Computed values

According to r2SCAN, Sr2Mn2PdSb4 in P4mm has a calculated band gap of 0.00 eV.

According to HSE06, Bi2Ge7Te10 in R3m has a calculated band gap of 0.22 eV.

According to r2SCAN, Ta3BeN in Cmcm has a calculated band gap of 0.00 eV.

According to r²SCAN+rVV10, V2Ru in I4/mmm has a calculated band gap of 0.00 eV.

At the r²SCANh level, barium zirconium borate (BaZr(BO3)2) in R-3m shows a calculated band gap of 5.43 eV.

According to r²SCAN+rVV10, Ba2CdO3 in Cmcm has a calculated band gap of 2.86 eV.

At the HSE06 level, wurtzite-derived manganese germanium nitride shows a calculated band gap of 2.81 eV. Measurements on it find a band gap of 2.5 eV (powder, diffuse reflectance).

At the DD-r²SCANH level, aluminium phosphate (AlPO4) in I-4 shows a calculated band gap of 11.15 eV. Measurements on AlPO4 (phase not stated) find an optical gap of 8.1 eV.

According to PBE, La3Mg4Ag2 in P-62m has a calculated band gap of 0.00 eV.

At the HSE06 level, nickel(II) bromide (NiBr2) in R-3m shows a calculated band gap of 3.41 eV. In the lab, NiBr2 (R-3m) shows a band gap of 3.5 eV (single crystal, 100 K, photoconductivity).

At the HSE06 level, Rb2PdF5 in P4/mmm shows a calculated band gap of 2.98 eV.

At the HSE06 level, hafnium nitride iodide (HfNI) in R-3m shows a calculated band gap of 1.75 eV.

At the r2SCAN level, LiCuSe in P4/nmm shows a calculated band gap of 1.23 eV.

At the r2SCAN level, lithium metaarsenite (LiAsO2) in P21/c shows a calculated band gap of 4.30 eV.

At the r²SCAN+U level, garnet-type Na1.5Li1.5CrF6 shows a calculated band gap of 4.24 eV.

According to r2SCAN, Mn2Ni6H5 in R-3m has a calculated band gap of 0.00 eV.

According to HSE06+D3, InTaOBr4 in C2 has a calculated band gap of 1.43 eV.

At the r2SCAN level, CaZrIr4Si4 in P4/mmm shows a calculated band gap of 0.00 eV.

According to r2SCAN, Sc2O in R-3m has a calculated band gap of 0.00 eV.

According to HSE06, cesium bromodiiodide (CsI2Br) in Pnma has a calculated band gap of 2.82 eV.

According to an optimally tuned hybrid with spin-orbit coupling, double perovskite La2MgSnO6 has a calculated band gap of 6.44 eV.

According to HSE06, claudetite I (arsenic(III) oxide) has a calculated band gap of 5.02 eV. When As2O3 (P21/c) is measured, the band gap is 4.0 eV (monoclinic).

According to HSE06, strontium sulfate (SrSO4) in F-43m has a calculated band gap of 5.54 eV.

At the HSE06 level, BeB2CN4 in I-4 shows a calculated band gap of 5.28 eV.

According to DD-r²SCANH with spin-orbit coupling, yttrium(III) iodide (YI3) in R-3 has a calculated band gap of 4.24 eV.

According to HSE06, HfMoO4(SeO3) in P3 has a calculated band gap of 5.35 eV.

According to PBE, KBaCaTaO5 in P4/nmm has a calculated band gap of 3.38 eV.

According to HSE06, CsKFe4O7 in P312 has a calculated band gap of 3.28 eV.

At the HSE06 level, Ag5PS4Cl2 in Amm2 shows a calculated band gap of 2.58 eV. When it is measured, the optical gap is 2.71 eV (at room temperature, by diffuse reflectance).

According to r2SCAN, palladium hydride (PdH) in Fm-3m has a calculated band gap of 0.00 eV. When it is measured, the band gap is 0 eV (a metal, no gap).

According to r²SCAN+U, calcium ferrite (CaFe2O4) in R3m has a calculated band gap of 1.82 eV. In the lab, CaFe2O4 (orthorhombic, Pnma) shows a band gap of 1.9 eV.

According to PBE, Ba2CaUO6 in P21/c has a calculated band gap of 2.22 eV.